AsSBr (P63mc) was studied in PBEsol+D3(BJ), where its reciprocal of the direction-averaged inverse hole effective mass equals 0.916 m₀. Within HSE, CaTlN (calcium thallium nitride) (P4/nmm) (remark: doubtful: it includes the strain energy of another functional's geometry) is found to have a formation energy per atom of -0.32 eV/atom. Ti4CAs2N (P-3m1) (with the lattice vectors of Ti4CSb2N) was studied in r²SCAN, where its phonon-limited basal-plane resistivity at 300 K equals 55.93 μΩ-cm, its phonon-limited resistivity along the c axis at 300 K equals 83.35 μΩ-cm, its total EPC strength λ equals 0.839 and its electron mean free path at 300 K equals 2.813 nm. Within RPA@r2SCAN, Sc2AlGaN4 (C2/m) is found to have a formation energy per atom of -1.39 eV/atom. the Au-Cu compound Au3Cu5 (Cmmm) (-2.4% biaxial strain parallel to (001)) was studied in EAM (force field), where its lowest zone-center optical phonon frequency (negative if imaginary) equals 52.63 cm^-1. the Mg-Zr-Ir-Tl compound MgZrIrTl (F-43m) was studied in r²SCAN, where its formation energy per atom equals -0.34 eV/atom. Within GGA-PBEsol, the Mo-Ir-Rh compound Mo2IrRh (P4/mmm) is found to have a C13 of 213.2 GPa, a C33 of 544.5 GPa, a C44 of 224.6 GPa, a directionally averaged bare plasma frequency of 7.381 eV, an in-plane Drude plasma frequency of 7.554 eV and an unscreened plasma frequency along c of 7.021 eV. Within optPBE-vdW, KAg2PTe4 (I-42m) (remark: without LO-TO splitting) is found to have a highest optical phonon frequency at Γ of 309 cm^-1. ordered Zn0.5Hg0.5TiO3 (R3) (-1.2% uniaxial strain parallel to [0001]) was studied in PET-OMAD-S (machine-learned potential), where its strain energy equals 0.718 meV/atom and its applied uniaxial stress (σ > 0 for tension) equals -1.705 GPa. Within PET-OMAD-S (machine-learned potential), WMo2Si6 (tungsten molybdenum silicide) (C222) is found to have a formation energy per atom of -0.52 eV/atom. Within MS1, Heusler ScCo2Sn is found to have a near-Fermi-level density of states (DOS, window half-width ≈ 0.2 eV) of 0.746 states/eV per atom, a Fermi velocity averaged over the Fermi surface of 3.071 10⁵ m/s, a spin polarization near E_F of -35.51 % and a maximum spin magnetic moment on a single atom of 1.043 μB. Experimentally, it has an ordered moment of 0.55 μB (for Co, magnetization at 5 K). Ni2AgCuIn2 (P3m1) (-1% biaxial strain in the (11-20) plane) was studied in GGA-PBEsol, where its lowest zone-center optical phonon frequency (negative if imaginary) equals 76.93 cm^-1. the Nb-Ni compound Nb5Ni (Cmmm) was studied in HSE, where its lowest zone-center optical phonon frequency (negative if imaginary) equals 76.78 cm^-1. Within GGA-PBEsol, Li2Ba2PAs (P-6m2) is found to have a volume per atom of 25.5 Å^3/atom. Within PET-MAD-S 1.6+D3(BJ) (machine-learned potential), ordered YSc0.5In0.5N2 (Cmmm) is found to have a G_H of 112.1 GPa, a Young's modulus E in the Hill approximation of 275.4 GPa, a VRH Poisson's ratio of 0.229, a polycrystalline longitudinal sound velocity of 7.201 km/s, a polycrystalline transverse sound velocity of 4.272 km/s and a Θ_D (elastic) of 594.5 K. CoPtCu10 (C2/m) (at 6 GPa) was studied in PBEsol+DMFT, where its computed band gap equals 0.00 eV. Within r2SCAN+D4, AgCd2AlS4 (I-42m) (remark: doubtful) is found to have a reciprocal of the direction-averaged inverse hole effective mass of 1.315 m₀. YNbSi (P4/nmm) was studied in GGA-PBEsol, where its formation energy per atom equals -0.68 eV/atom. Na2LiLu3S6 (sodium lithium lutetium sulfide) (C2/m) was studied in r²SCAN, where its mean interatomic distance between lithium and its 6 nearest neighbouring atoms equals 2.810 Å and its mean interatomic distance between sodium and its 6 nearest neighbouring atoms equals 2.843 Å. AuSn2In (P4/mmm) was studied in HSE (remark: doubtful: it includes the strain energy of another functional's geometry), where its formation energy per atom equals 0.09 eV/atom. the Zn-Rh-In compound ZnRh2In (Fm-3m) was studied in PBEsol+D3(BJ)-ATM, where its near-Fermi-level density of states (DOS, window half-width ≈ 0.2 eV) equals 0.311 states/eV per atom. Within rVV10, ordered HfS0.4Se1.2Te0.4 (P3m1) is found to have a C33 of 42.58 GPa, a C44 of 10.73 GPa and a VRH Poisson's ratio of 0.240. LaYMn2Co2P4 (C222) was studied in GGA-PBEsol (remark: without LO-TO splitting), where its highest optical phonon frequency at Γ equals 432 cm^-1. GaAl6Sb7 (gallium aluminum antimonide) (I-4m2) was studied in GGA-PBEsol (remark: doubtful), where its average high-frequency dielectric constant equals 12.61, its mean κ_lat (T = 300 K) equals 29.04 W/mK, its basal-plane (⊥ c) lattice thermal conductivity at T = 300 K equals 32.68 W/mK, its average κ_L at 300 K (isotopically pure) equals 29.50 W/mK and its orientationally averaged refractive index in the long-wavelength limit equals 3.552. Within GGA-PBEsol, stannite Cu2ZnGeS4 (I-42m) is found to have a frequency of the highest optical mode at Γ in the computed cell of 367.6 cm^-1. Within HSE, Mg3HgO4 (Imm2) is found to have a computed E_g^dir of 2.486 eV. Within r²SCAN, CaGe4O9 (C2) (+1% biaxial strain parallel to (010)) (remark: without LO-TO splitting) is found to have a highest optical phonon frequency at Γ of 897 cm^-1. the Nb-Co-Mo compound NbCoMo4 (Cmm2) (+2.4% biaxial strain parallel to (001)) was studied in MS0, where its near-Fermi-level density of states (DOS, window half-width ≈ 0.2 eV) equals 0.719 states/eV per atom. Cu2ZnY2Se5 (copper zinc yttrium selenide) (Cm) was studied in GGA-PBEsol, where its volume per atom equals 23.7 Å^3/atom. Within TM, TiNbGe2As2 (P4mm) is found to have a volume per atom of 16.4 Å^3/atom. Within MS1, BaPtWO6 (P312) is found to have a volume per atom of 15.6 Å^3/atom. Rb2NaInBr4 (rubidium sodium indium bromide) (P2/m) was studied in GGA-PBEsol, where its electron band mass equals 0.56 m₀.